First-principles data

LDA run on Ti4Si3Ge in P2/m, +1% (001) biaxial strain finished: density of states within about 0.2 eV of the Fermi level = 0.546 states/eV per atom
LDA run on TiO2 in P6_3/mmc finished: volume = 23.7 Å³/atom; vs measured: TiO2 (P42/mnm): volume = 10.41 Å³/atom (diffraction)
rev-vdW-DF2 run on cubic diamond (C) finished: shear modulus (Hill average) = 516.9 GPa, Young's modulus (Hill average) = 1110 GPa, energy relative to the P63/mmc structure = 40.30 meV/atom, Poisson's ratio (Hill average) = 0.074, Vickers hardness (empirical estimate) = 78.04 GPa; vs measured: shear modulus = 535 GPa (diamond, isotropic average), Young's modulus = 1200 GPa (diamond, approximate value), Poisson's ratio = 0.07 (diamond, indenter), Vickers hardness = 7000 kgf/mm², or 68.65 GPa (diamond)
r²SCAN run on Sn2SiGeO8 in Pmmm, +1% uniaxial deformation along [100] finished: lattice constant a = 3.032 Å, lattice constant b = 6.377 Å, lattice constant c = 6.498 Å, density = 6.162 g/cm³, mean distance to the nearest neighbour = 1.904 Å, shortest distance from Sn to its first shell of neighbours = 1.965 Å
GGA-PBEsol run on GaSb in P4/mmm finished: density of states within about 0.2 eV of the Fermi level = 0.522 states/eV per atom, mean Fermi velocity = 9.740 10⁵ m/s
GGA-PBEsol run on Zn3SrO4 in R-3m finished: density = 6.414 g/cm³, mean distance to the nearest neighbour = 2.214 Å, lattice constant a = 3.198 Å, lattice constant c = 30.50 Å, mean distance from the Zn site to its 6 nearest neighbours = 2.185 Å
PET-OMAD-S+D3(BJ) (machine-learned potential) run on MgSnN2 in R3m finished: volume = 13.7 Å³/atom
GGA-PBE run on CoNi2Cu in P2/m, -2.4% uniaxial strain along [010] finished: density of states within about 0.2 eV of the Fermi level = 1.248 states/eV per atom, mean Fermi velocity = 2.507 10⁵ m/s, spin polarisation near the Fermi level = -70.41 %, largest spin moment on one atom = 1.654 μB
GGA-PBEsol run on Sn2Cu3Ag3 in Pmm2, -0.5% (100) biaxial strain finished: volume = 16.1 Å³/atom
GGA-PBEsol run on InGaP2 in P3m1 finished: elastic constant C33 = 158.9 GPa, elastic constant C44 = 32.53 GPa, Poisson's ratio (Hill average) = 0.271, Vickers hardness (empirical estimate) = 5.947 GPa, longitudinal speed of sound in a polycrystal = 5.274 km/s, transverse speed of sound in a polycrystal = 2.955 km/s
r²SCAN run on MoTa in Cmmm finished: volume = 16.7 Å³/atom
GGA-PBEsol run on AlInO3 in P6_3/mmc, +0.5% (0001) biaxial strain finished: volume = 11.0 Å³/atom